First-principles data

Crystal; Space group; System; observed; Functional; Average volume per atom [A^3/atom]
CuI; R3m; -; CuI (F-43m): volume 27.74 Å³/atom (diffraction); SevenNet-0+D3(BJ) (machine-learned potential); 26.5
WNb3S8; P-6m2; +1% biaxial strain in the (0001) plane; -; PBE+D3(BJ); 18.7
ordered Hg0.5Cd0.5Se0.5Te0.5; R3m; -; -; DFT (PBE); 26.9
Pb5SiC2; P3m1; (0001)-plane biaxial strain: +0.75%; -; SevenNet-0 (machine-learned potential); 24.5
Pd3Bi2AlCl2; I-4m2; at 1 GPa; -; PBE+D3(BJ); 21.3
Zr4C3N; R-3m; (10-10)-plane biaxial strain: -1.6%; -; DFT (PBE); 12.6
HfN; P6_3/mmc; -; HfN (Fm-3m): volume 11.53 Å³/atom (diffraction); DFT (LDA); 11.6
MgIn3; Pm-3m; -; -; LDA+U; 23.0
Pb2CuCdO4; P4/mmm; -; -; DFT (PBE); 17.2
4H-SiC; P63mc; -; SiC (24-layer polytype, R3m): volume 10.37 Å³/atom (diffraction); SCAN; 10.3
MoSeTe; P-3m1; (0001)-plane biaxial strain: +1%; -; PBE+D3(BJ); 22.2
K2AgAlCl6; Fm-3m; +1.6% biaxial strain in the (001) plane; -; PET-MAD-S 1.6+D3(BJ) (machine-learned potential); 25.3